Task: estimate the PET-OMat-S (machine-learned potential) result for ScAgAlSn (Pmmm, no. 47) (remark: without LO-TO splitting).
Answer: maximum zone-center phonon frequency (no LO-TO splitting) 255 cm⁻¹

Task: estimate the r2SCAN meta-GGA result for PtPd5GeSi2 (Amm2, no. 38).
Answer: electronic density of states near the Fermi level (within about 0.2 eV) 0.190 states/eV per atom

Task: estimate the PET-OMAD-S (machine-learned potential) result for GaAl5P5As (Cm, no. 8) (-2% biaxial strain in the (001) plane).
Answer: average volume per atom 20 Å³ per atom

Task: estimate the HSE06 hybrid DFT result for Mo3TiC2Sn2 (P3m1, no. 156) (on the lattice of Nb3TiC2Sn2).
Answer: calculated energy band gap 0.0 eV

Task: estimate the HSE06 hybrid DFT result for TlLiCd3O4 (Cm) (on the lattice of CsLiCd3O4).
Answer: minimum optical phonon frequency ω_min at the Γ point (imaginary modes negative) -39.60 cm⁻¹

Task: estimate the DFT-LDA result for NaBeSb (P63/mmc, no. 194).
Answer: average volume per atom 22 Å³ per atom
In experiments on it, the volume is 23.10 Å³/atom (diffraction).

Q: What does WC give for PtAg3 (Pm-3m)?
A: The average volume per atom is 16 Å³ per atom.

Task: estimate the HSE06 hybrid DFT result for Y2CoZnC (P4/mmm, no. 123) (remark: without LO-TO splitting).
Answer: maximum zone-center phonon frequency (no LO-TO splitting) 754 cm⁻¹

Task: estimate the HSE06 hybrid DFT result for SnGe3Se3Te (Pm, no. 6) (-1.6% biaxial strain in the (001) plane).
Answer: calculated minimum direct energy gap 0.995 eV

Task: estimate the AM05 result for Ni2CuIn4 (I4/mmm, no. 139).
Answer: average volume per atom 17 Å³ per atom

Task: estimate the r2SCAN+rVV10 result for α-ThSi2-type lanthanum digermanide.
Answer: average volume per atom 24 Å³ per atom

Q: What does DFT (PBEsol) give for Ba2Cu2MnO2Se2 (I4/mmm, no. 139)?
A: The formation enthalpy is -1.4 eV/atom.

Q: What does DFT (PBEsol) give for Ca3BAsO3 (P63/mmc, no. 194) (remark: without LO-TO splitting)?
A: The maximum zone-center phonon frequency (no LO-TO splitting) is 1280 cm⁻¹.

Task: estimate the HSE06 hybrid DFT result for YRuPdSi2 (I-4m2, no. 119).
Answer: calculated energy band gap 0.0 eV

Q: What does mBJ give for Ca2CdO3 (Immm, no. 71)?
A: The electron band mass is 0.46 mₑ.

Task: estimate the r2SCAN+D4 result for beta-gallium(II) sulfide (P63/mmc, no. 194) (+1.5% uniaxial strain along [0001]).
Answer: average volume per atom 22 Å³ per atom
In experiments on unstrained GaS (P63/mmc), the volume is 21.57 Å³/atom (diffraction).

Q: What does DFT (PBEsol) give for wurtzite GaN (P63mc)?
A: The calculated energy band gap is 1.9 eV.
As measured, it has a band gap of 3.4 eV (wurtzite, at Γ).

Q: What does DFT (PBEsol) give for Rb2NaRhI5Br (Cm, no. 8) (remark: doubtful)?
A: The electron band mass is 0.80 mₑ.

Task: estimate the MACE-MPA-0 (machine-learned potential) result for Y2AgC (R-3m, no. 166).
Answer: bulk modulus 65 GPa

Task: estimate the WC result for MnZnCl2 (C2/m, no. 12) (remark: doubtful: it includes the strain energy of another functional's geometry).
Answer: formation enthalpy -0.5 eV/atom

Task: estimate the DFT-LDA result for BeGa2SiN4 (I-42m).
Answer: average volume per atom 10 Å³ per atom

Q: What does PBEsol on HSE06 bands+SOC give for delafossite silver gallium oxide (R-3m, no. 166) (-1% biaxial strain in the (0001) plane)?
A: The one-third of the trace of the electron mobility tensor at room temperature is 244.8 cm²/Vs, the mean μe in the strained plane at room temperature is 183.9 cm²/Vs, the mobility of electrons along the normal to the strained plane at room temperature is 366.8 cm²/Vs, the hole mobility μh at room temperature (averaged over directions) is 31.99 cm²/Vs, the hole mobility at room temperature averaged over directions in the strained plane is 32.37 cm²/Vs and the hole mobility perpendicular to the strained plane at room temperature is 31.23 cm²/Vs.

Task: estimate the r2SCAN meta-GGA result for Mg3NiO4 (Pm-3m, no. 221) (-3% uniaxial strain along [110]).
Answer: max. Γ phonon freq. (computed cell) 589.5 cm⁻¹, highest spin moment of any atom 1.564 Bohr magnetons, strain energy Es 8.738 meV per atom and tension-positive uniaxial stress -10.35 GPa

Q: What does HSE06 hybrid DFT give for SnTiO3 (P21/m, no. 11) (on the lattice of PbTiO3)?
A: The calculated minimum direct energy gap is 3.169 eV.